DFT results

Formula & Space group & Case & Method & Remark & Maximum zone-center phonon frequency (no LO-TO splitting) [cm⁻¹] & experimental value \\
\hline
tetragonal HfAlC$_2$ & P4/mmm & -1.2% uniaxial strain along [001] & DFT-PBEsol & without LO-TO splitting & 686 & - \\
rhombohedral CsAsTe$_2$ & R3m & - & PET-MAD-S 1.6+D3(BJ) (machine-learned potential) & without LO-TO splitting & 181 & - \\
trigonal TiSeTe & P-3m1 & on the lattice of HfSeTe & HSE06+D3(BJ) & without LO-TO splitting & 285 & - \\
Ti2MoPt & Fm-3m & on the lattice of Hf2MoPt & DFT-HSE06 & without LO-TO splitting & 199 & - \\
Fr2TlInCl6 & Fm-3m & - & PET-MAD-S 1.6+D3(BJ) (machine-learned potential) & without LO-TO splitting & 271 & - \\
rhombohedral Mg$_2$Cd$_3$S$_5$ & R-3m & -1% biaxial strain in the (10-10) plane & DFT-r2SCAN & without LO-TO splitting & 369 & - \\
hexagonal Pd$_3$In & P6$_3$/mmc & - & PET-MAD-S 1.6 (machine-learned potential) & without LO-TO splitting & 207 & - \\
rhombohedral IrPt & R-3m & - & PET-OMAD-S (machine-learned potential) & without LO-TO splitting & 196 & - \\
cubic In$_4$LaY & F-43m & - & PET-OMAD-S (machine-learned potential) & without LO-TO splitting & 203 & - \\
cubic HfMnCoGe & F-43m & - & DFT-PBEsol & without LO-TO splitting & 263 & - \\
trigonal CdHg$_5$Te$_6$ & P3m1 & - & BEEF-vdW & without LO-TO splitting & 134 & - \\
rhombohedral CsMg$_2$Cd$_2$P$_3$ & R-3m & - & DFT-HSE06 & without LO-TO splitting & 383 & - \\
LiFeF6 & R-3 & +5.4% shear strain between [0001] and [11-20] & LDA+U & doubtful: it relaxed to a cell whose proportions differ from the given one's by over 8%; without LO-TO splitting & 689 & - \\
orthorhombic La$_2$Al$_2$O$_2$Se$_3$S & Pmc2$_1$ & - & DFT-PBEsol & without LO-TO splitting & 789 & - \\
tetragonal ScRh$_2$PtB & P4/mmm & - & PET-OMat-S (machine-learned potential) & without LO-TO splitting & 611 & - \\
orthorhombic SrMg$_2$Ti$_2$O$_7$ & Imm2 & - & DFT-r2SCAN & without LO-TO splitting & 781 & - \\
SrAuSF & P4/nmm & - & PET-MAD-S 1.6 (machine-learned potential) & without LO-TO splitting & 305 & - \\
rhombohedral BaTiO$_3$ & - & +1.6% biaxial strain in the (11-20) plane, other dimensions held & DFT-r2SCAN & without LO-TO splitting & 561 & unstrained BaTiO3 (R3m): highest zone-centre phonon = 522 cm⁻¹ (single crystal, Raman scattering) \\
chalcopyrite ZnSnN$_2$ & I-42d & at 7.5 GPa & DFT-r2SCAN & without LO-TO splitting & 696 & - \\
tetragonal KHI$_2$ & I4/mcm & +1.5% biaxial strain in the (001) plane & DFT-PBEsol & without LO-TO splitting & 877 & - \\
monoclinic LaAuSO$_2$ & P2$_1$ & -3.6% biaxial strain in the (001) plane, other dimensions held & MACE-MPA-0 (machine-learned potential) & without LO-TO splitting & 552 & - \\
tetragonal Ti$_3$HfCN$_3$ & P4/mmm & - & SevenNet-l3i5 (machine-learned potential) & without LO-TO splitting & 700 & - \\
tetragonal Ba$_4$PbO$_5$ & I4 & +3% biaxial strain in the (001) plane & DFT-r2SCAN & without LO-TO splitting & 398 & - \\
tetragonal Mg$_5$S$_4$Te & I-4m2 & +1.5% biaxial strain in the (001) plane & SevenNet-0 (machine-learned potential) & without LO-TO splitting & 332 & - \\
cubic Cd$_6$HfO$_8$ & Fm-3m & - & DFT-HSE06 & without LO-TO splitting & 610 & - \\
monoclinic PbSi$_3$C$_3$Sn & Pm & - & PET-OMAD-S (machine-learned potential) & doubtful: it relaxed to a cell whose proportions differ from the given one's by over 8%; without LO-TO splitting & 793 & - \\
orthorhombic La$_2$Ir$_2$Ni & Immm & +4.5% biaxial strain in the (001) plane & DFT-HSE06 & without LO-TO splitting & 189 & - \\
LiO & P42/mnm & at 12 GPa & DFT-PBEsol & without LO-TO splitting & 892 & LiO (P63/mmc) at ambient pressure: highest zone-centre phonon = 790 cm⁻¹ (powder, Raman) \\
tetragonal MgNbPt$_2$ & P4/mmm & - & DFT-PBEsol & without LO-TO splitting & 302 & - \\
hexagonal BaZnGe & P6$_3$/mmc & - & HSEsol & without LO-TO splitting & 198 & - \\
orthorhombic SrSb & Immm & - & DFT-r2SCAN & without LO-TO splitting & 176 & - \\
L10 AuCu & P4/mmm & -2.4% uniaxial strain along [001], other dimensions held & DFT-HSE06 & without LO-TO splitting & 198 & - \\